Benchmark for ErCr6Ge6 (P6/mmm)

Lattice constant a: calculated: GGA-PBE 5.097 Å | lab: 5.149 Å (neutron diffraction); 5.147 Å (neutron diffraction); 5.151 Å (polycrystal, 295 K, powder X-ray diffraction)
Lattice constant c: calculated: GGA-PBE 8.306 Å | lab: 8.262 Å (neutron diffraction)